DFT results

When ScPt5Si [P4/mmm] is calculated with PBEsol, the bulk resistivity at room temperature is 11.3 μΩ-cm. We ran r2SCAN on open-framework Si (Si24) [Cmcm] (+1.6% uniaxial strain along [010], other dimensions held) and found that its wavenumber of the lowest-lying optical phonon at the Brillouin zone centre (negative if imaginary) is 61.05 1/cm. We ran PBEsol on Cu2SiS3 [Cmc21] (+2.25% biaxial strain in the (010) plane) and found that its wavenumber of the lowest-lying optical phonon at the Brillouin zone centre (negative if imaginary) is 70.58 1/cm. We ran HSE12 on ScPtPdIn [F-43m] and found that its calculated VBM–CBM gap is 0.00 eV. We ran WC on Ru4Zn3NiP4 [P-43m] (remark: doubtful) and found that its density of states N(E) averaged over approximately EF ± 0.4 eV is 0.545 states/eV per atom. When Zr2PtPdSi2 [P-6m2] is calculated with mBEEF (remark: doubtful: it relaxed to a cell whose proportions differ from the given one's by over 8%), the density of states N(E) averaged over approximately EF ± 0.2 eV is 0.567 states/eV per atom. When Mg4Sc4ZnNi [Cmmm] is calculated with BEEF-vdW, the mean atomic volume is 20.9 Å³ per atom. When Ca2Pd3As [R-3m] is calculated with PBEsol (remark: without LO-TO splitting), the ω_max(Γ) is 244 1/cm. We ran SCAN on Al3Y [Pm-3m] (on the lattice of Mg3Y) and found that its density of states N(E) averaged over approximately EF ± 0.2 eV is 0.537 states/eV per atom. We ran r2SCAN on CuHg2InSe4 [I-4] (+1% biaxial strain in the (001) plane) (remark: without LO-TO splitting) and found that its ω_max(Γ) is 206 1/cm. We ran r2SCAN on gray tin (Sn) (-3% uniaxial strain along [110]) and found that its mean atomic volume is 34.9 Å³ per atom. When unstrained Sn (Fd-3m) is measured, the volume is 34.19 Å³/atom (diffraction). We ran HSE06 on IrAg2CuAl4 [P3m1] (+0.8% uniaxial strain along [11-20]) and found that its mean atomic volume is 15.9 Å³ per atom. We ran GFN1-xTB (tight binding) on Ga4P2AsSb [P-4m2] and found that its wavenumber of the lowest-lying optical phonon at the Brillouin zone centre (negative if imaginary) is 40.30 1/cm. When BaNiCu2 [R-3m] is calculated with optB86b-vdW, the calculated VBM–CBM gap is 0.00 eV. When Li3H3I2ClBr3 [Cm] (+1% biaxial strain in the (001) plane, other dimensions held) is calculated with DD-r²SCANH+SOC, the calculated lowest direct bandgap is 6.845 eV. When W2TiMoTe8 [P-6m2] (-0.75% uniaxial strain along [11-20]) is calculated with rVV10 (remark: without LO-TO splitting), the ω_max(Γ) is 266 1/cm. We ran SevenNet-l3i5 (machine-learned potential) on AgIn4AlSe8 [P-42m] and found that its elastic stiffness constant C44 is 15.76 GPa, its Poisson's ratio (Voigt–Reuss–Hill average) is 0.273, its polycrystalline longitudinal elastic wave velocity vl is 2.901 km/s, its vt (polycrystal) is 1.621 km/s and its Debye temperature from elastic constants is 174.0 K. When Be2ZnSe3 [Cc] (+3.6% biaxial strain in the (001) plane) is calculated with PBEsol, the total (electronic + ionic) dielectric constant is 9.2. We ran LDA on ZrW2O8 [C2/m] (remark: doubtful: it includes the strain energy of another functional's geometry) and found that its ΔEf is -2.70 eV/atom. When Bi2Se3 [P21/m] is calculated with PET-OMAD-S (machine-learned potential), the bulk modulus B0 is 27 GPa. When Bi2Se3 (R-3m) is measured, the bulk modulus is 32.9 GPa (powder, equation-of-state fit). When BaLaTe2 [R-3m] is calculated with r2SCAN, the density of states N(E) averaged over approximately EF ± 0.2 eV is 0.515 states/eV per atom and the average vF is 5.177 10⁵ m/s. We ran HSE06 on Pb2Sb2O4BrCl [Amm2] (+1.6% uniaxial strain along [001]) and found that its calculated VBM–CBM gap is 2.90 eV. When Al3PBi2 [P3m1] is calculated with SevenNet-l3i5 (machine-learned potential), the wavenumber of the lowest-lying optical phonon at the Brillouin zone centre (negative if imaginary) is 22.52 1/cm. We ran LDA on In2GaAlP3Sb [Cm] and found that its mean atomic volume is 24.2 Å³ per atom. When KNaLiVSe4 [I-4] is calculated with PBEsol, the ΔEf is -0.91 eV/atom. When TaMo2Ga [P4/mmm] is calculated with PET-OMAD-S (machine-learned potential), the wavenumber of the lowest-lying optical phonon at the Brillouin zone centre (negative if imaginary) is 145.1 1/cm. We ran PBEsol on WNbC2 [Pmm2] (remark: without LO-TO splitting) and found that its ω_max(Γ) is 647 1/cm. We ran HSE06 on β-Ta2H and found that its ΔEf is -0.24 eV/atom. As measured, Ta2H (phase not stated) has a formation enthalpy of -32.6 kJ/mol (single crystal, 298 K). We ran r2SCAN on BaMgPd2Zn2 [P-3m1] (-0.5% biaxial strain in the (11-20) plane) and found that its density of states N(E) averaged over approximately EF ± 0.2 eV is 0.412 states/eV per atom, its ΔE vs. the undeformed cell is 0.257 meV atom⁻¹ and its average in-plane stress (tensile positive) is -0.377 GPa. When Ti3Ir2Pt [P4/mmm] is calculated with HISS+SOC, the mean atomic volume is 14.8 Å³ per atom. We ran rigid-ion Morse (force field) on MgZn3O4 [P3m1] (+0.75% uniaxial strain along [0001]) and found that its ΔE vs. the undeformed cell is 0.182 meV atom⁻¹ and its uniaxial stress (tension positive) is 0.674 GPa. We ran HSE06 on AuAgCl6 [R-3] and found that its wavenumber of the lowest-lying optical phonon at the Brillouin zone centre (negative if imaginary) is 54.71 1/cm.